Simulation summary

In the lab, unstrained BaO2 (I4/mmm) shows a volume of 16.33 Å³/atom (diffraction).
Q: What does MACE-MPA-0 (machine-learned potential) give for tetragonal barium peroxide (under biaxial strain of -1% in the (110) plane)?
A: The volume is 17.2 Å³ per atom.

Q: What does GFN1-xTB (tight binding) give for Co4GeSi3 [R3]?
A: The volume is 11.6 Å³ per atom.

Q: What does DFT (PBEsol) give for Sn2STe [P4/mmm, No. 123]?
A: The volume is 28.9 Å³ per atom.

Task: estimate the DFT (PBEsol) result for InAlNAs [P3m1, No. 156].
Answer: volume 18.6 Å³ per atom

Experimentally, NiCl2 (R-3m) has a volume of 20.31 Å³/atom (diffraction).
Task: estimate the rev-vdW-DF2 result for CdCl2-type NiCl2 [R-3m].
Answer: volume 19.3 Å³ per atom

Task: estimate the PET-MAD-S 1.6 (machine-learned potential) result for GeSi3 [C2, No. 5].
Answer: volume 18.9 Å³ per atom

Q: What does PET-OMAD-S (machine-learned potential) give for SnGe3S4 [Pm, No. 6] (under uniaxial strain of +1% in the [100] direction)?
A: The volume is 20.9 Å³ per atom.

Task: estimate the PBE+D3 result for Pb3ZnTe4 [R-3m] (at 6 GPa).
Answer: volume 28.6 Å³ per atom